First-principles data

PET-OMat-S+D3(BJ) (machine-learned potential) gives C4H4Cl2HgN2O [P21/c, No. 14] (at 3 gigapascals) an average volume per atom of 11.6 Å³/atom. Experimentally, C4H4Cl2HgN2O (P21/c) at ambient pressure has a volume of 13.60 Å³/atom (295 K, diffraction).
HSE06 gives ZrO2 [Pca21] (+1.5% biaxial strain in the (010) plane) a longest O–neighbour distance in the first coordination sphere of 2.338 Å and a strain perpendicular to the (010) plane of -0.953 %.